| crystal | space group | system | functional | remark | result | expt. |
|---|---|---|---|---|---|---|
| ScGaN2 (scandium gallium nitride) | P3m1, no. 156 | biaxially strained by -1% in the (0001) plane | DFT (PBEsol) | - | hole mass (harmonic mean over directions) 2.519 m_e; shear modulus (Hill average) 57.94 GPa; Young's modulus (Hill average) 155.7 GPa; elastic constant C11 268.5 GPa; elastic constant C12 126.4 GPa | - |
| CuPt-ordered GaAlAs2 | R3m, no. 160 | - | DFT (PBEsol) | - | longitudinal speed of sound in a polycrystal 5.286 km/s; transverse speed of sound in a polycrystal 3.029 km/s; elastic Debye temperature 353.4 K | - |
| bcc K | - | - | DFT-LDA | - | volume 59 Å³/atom | volume = 75.62 Å³/atom (diffraction) |
| wurtzite ZnS | P63mc, no. 186 | uniaxially strained by +1% along [0001], zero transverse strain | DFT (PBEsol) | - | energy relative to the unstrained cell 0.471 meV/atom; uniaxial stress, positive in tension 1.453 GPa | - |
| cubic TaC | - | P = 7.5 GPa | TPSS | - | density of states within about 0.2 eV of the Fermi level 0.306 states/eV per atom; mean Fermi velocity 9.745 10⁵ m/s | - |
| C1 Li2 N2 | I4/mmm, no. 139 | - | PBE0 | - | computed smallest direct gap 5.657 eV | - |
| altaite (PbTe) | - | - | PET-OMAD-S (machine-learned potential) | - | Poisson's ratio (Hill average) 0.285; longitudinal speed of sound in a polycrystal 2.816 km/s; transverse speed of sound in a polycrystal 1.543 km/s; elastic Debye temperature 159.0 K | Poisson's ratio = 0.26, longitudinal speed of sound = 2910 m/s (rock-salt, ultrasonic), transverse speed of sound = 1559 m/s, Debye temperature = 125 K (cubic, single crystal) |
| antifluorite Na2Te | - | - | DFT (PBEsol) | - | static dielectric constant 8 | - |
| In2AlN3 (indium aluminum nitride) | P-3m1, no. 164 | uniaxially strained by +2.4% along [0001], zero transverse strain | GLLB-SC | - | computed smallest direct gap 1.744 eV | - |
| Laves phase RbBi2 | - | - | DFT (PBEsol) | without LO-TO splitting | highest zone-center phonon frequency 91 cm-1 | - |
| rocksalt HfN | Fm-3m, no. 225 | biaxially strained by +3% in the (001) plane | SevenNet-0 (machine-learned potential) | - | lowest optical phonon at the zone centre (negative if imaginary) 287.3 cm⁻¹ | - |
| fluorite-type NbH2 | - | uniaxially strained by +2.4% along [001], zero transverse strain | r2SCAN meta-GGA | - | resistivity times mean free path, ρλ (in the basal plane) 8.643 10⁻¹⁶ Ω m²; resistivity times mean free path, ρλ (along c) 7.635 10⁻¹⁶ Ω m²; energy relative to the unstrained cell 3.906 meV/atom; uniaxial stress, positive in tension 6.489 GPa | - |
| In | I4/mmm, no. 139 | - | r2SCAN meta-GGA | - | density of states within about 0.2 eV of the Fermi level 0.422 states/eV per atom; mean Fermi velocity 15.78 10⁵ m/s; Drude plasma energy (mean over directions) 10.85 eV; Drude plasma energy (in the basal plane) 11.06 eV; Drude plasma energy (along c) 10.42 eV; resistivity times mean free path, ρλ (mean over directions) 7.094 10⁻¹⁶ Ω m² | plasma energy = 10.9 eV (unrestricted Drude plus two-Lorentz fit) |
| Al1 B2 P2 Sb1 | I-4m2, no. 119 | - | PET-OMAD-S (machine-learned potential) | - | bulk modulus 107 GPa | - |
| C1 N1 Nb1 V1 | P3m1, no. 156 | - | SevenNet-0 (machine-learned potential) | - | volume 10 Å³/atom | - |
| CaHgO2 (calcium mercury oxide) | R-3m, no. 166 | - | DFT (PBEsol) | - | long-wavelength refractive index (mean over directions) 2.068; birefringence (extraordinary less ordinary index) 0.319 | - |
| C2 Si1 Zr1 | P3m1, no. 156 | - | r2SCAN meta-GGA | doubtful | mean electron effective mass 0.26 m_e | - |
| TaAl | P4/mmm | - | DFT (PBE) | - | volume 17 Å³/atom | - |
| TiAl2 | P-3m1 | - | DFT (PBEsol) | - | lowest optical phonon at the zone centre (negative if imaginary) 136.1 cm⁻¹ | - |
| face-centered cubic Pd | - | P = 4 GPa | GFN1-xTB (tight binding) | - | volume 15 Å³/atom | Pd (Fm-3m) at ambient pressure: volume = 14.71 Å³/atom (diffraction) |
| Ca1 N1 Sb1 Sr2 | P4/mmm, no. 123 | - | LAK | - | volume 27 Å³/atom | - |
| ScY2AlN4 | Cmmm | - | DFT-LDA | - | lowest optical phonon at the zone centre (negative if imaginary) -223.6 cm⁻¹ | - |
| L1₁-ordered PtCu | - | - | r2SCAN meta-GGA | - | lowest optical phonon at the zone centre (negative if imaginary) 113.8 cm⁻¹ | - |
| Ge1 O4 Si1 | Cmmm, no. 65 | - | rigid-ion Morse (force field) | - | volume 9 Å³/atom | - |